DFT results

crystal, space group, system, functional, remark, magnetization M [μ_B/atom], measured
Heusler Co2MnSi, Fm-3m, -, PBE, -, 1.25, "saturation moment per atom 1.268 μB (L2_1 full Heusler, 4 K, neutron diffraction)"
CoCu, R-3m, -, LDA, -, 0.72, -
Mn2Fe3Co3 intermetallic, "Pmm2, no. 25", -, PBEsol, doubtful, 0.29, -
Sr2CoB2O6, P21/c, -, PBE+U, -, 0.00, -
Sn2VS5Se, "P3m1, no. 156", "ε_[1-100] = -1.6%, uniaxial", HSEsol, -, 0.12, -
manganese(II) aluminate spinel, -, "(001) biaxial strain, ε = -1.6%", r2SCAN, -, 0.00, -
V3S4Se2, "P-3m1, no. 164", "ε_[11-20] = +1%, uniaxial", PBE+D3(BJ), doubtful, 0.15, -
full-Heusler Ni2FeSi, -, -, LAK, -, 0.90, -